AgLiCl2 [R-3m] was studied in GW (G₀W₀@PBE), where its calculated lowest direct band-gap energy E_dir equals 4.885 eV.
Within WC, elpasolite CLYC is found to have a calculated lowest direct band-gap energy E_dir of 4.745 eV. As measured, Cs2LiYCl6 (Fm-3m) has a band gap of 7.5 eV (estimate from optical spectroscopy).
NaSnN [P63mc] (-3% uniaxial strain along [0001]) was studied in PBE+D3+SOC, where its calculated lowest direct band-gap energy E_dir equals 1.290 eV.
Within rev-vdW-DF2, Cd2Sc2InGaO8 [C2/m] is found to have a calculated lowest direct band-gap energy E_dir of 1.825 eV.
Within HSE, baddeleyite titanium dioxide is found to have a calculated lowest direct band-gap energy E_dir of 3.776 eV. In the lab, TiO2 (anatase, I41/amd) shows a smallest direct gap of 3.98 eV (experiment quoted from earlier work).
ordered Ge0.125Si0.875 [P-43m] was studied in GGA-PBE, where its calculated lowest direct band-gap energy E_dir equals 0.420 eV.
Within HSE06@PBE, Li2TaNbSe6 [R3] is found to have a calculated lowest direct band-gap energy E_dir of 1.565 eV.
1T-HfS2 [P-3m1] (+2% uniaxial strain along [1-100]) was studied in GW (G₀W₀@PBEsol), where its calculated lowest direct band-gap energy E_dir equals 2.691 eV.
α-alumina [R-3c] (under biaxial strain of -3.6% in the (0001) plane, other dimensions fixed) was studied in GGA-PBEsol, where its calculated lowest direct band-gap energy E_dir equals 6.668 eV. In the lab, unstrained Al2O3 (R-3c) shows a band gap of 9.0 eV.
Within B3LYP, NaLiGa2Se4 [C2221] (under uniaxial strain of +1.5% in the [010] direction, other dimensions fixed) is found to have a calculated lowest direct band-gap energy E_dir of 3.130 eV.
TiSnSe4 [P-3m1] was studied in r2SCAN+rVV10, where its calculated lowest direct band-gap energy E_dir equals 0.413 eV.
ordered WS1.5Se0.5 [Cm] (uniaxial strain ∥ [010]: -1.5%) was studied in vdW-DF-C09, where its calculated lowest direct band-gap energy E_dir equals 1.512 eV.